Simulation summary

DFT (r2SCAN) run on hexagonal delafossite CuO2Sc, -2.4% biaxial strain in the (10-10) plane finished: strain energy per atom = 16.52 meV per atom, ⟨σ∥⟩ (tension positive) = -8.931 GPa
SevenNet-l3i5 (machine-learned potential) run on ScTaIn2As2 (F222), +0.75% biaxial strain in the (001) plane finished: V/N = 20 Å3/atom
DFT (PBE) run on Ni12Ga3Sn (P4/mmm) finished: net magnetization = 0.2 μB per atom
PBE+U run on Na2WMn3O8 (C2/c) finished: ΔEf = -2.1 eV/atom
DFT (PBE) run on Co3Mn2Ni3 (P-4m2) (remark: doubtful) finished: net magnetization = 1.3 μB per atom
rev-vdW-DF2 run on Cs2S (P42/mnm) finished: V/N = 53 Å3/atom; vs lab value: Cs2S (Pnma): volume 39.93 Å³/atom (diffraction)
DFT (PBEsol) run on Hf5N6Nb (P-3m1), +1% biaxial strain in the (0001) plane, other dimensions held finished: density of states within about 0.4 eV of the Fermi energy = 0.325 states/eV per atom
DFT (PBEsol) run on vacancy-ordered double perovskite Cl6Cs2Te finished: calculated density = 3.574 g/cm3, average distance from each atom to its closest neighbor = 2.793 Å, lattice constant a = 10.40 Å, average of the 6 shortest interatomic distances from the Te site = 2.540 Å; vs lab value: density 3.51 g/cm³ (cubic), a = 10.47 Å (K2PtCl6 type (J1_1))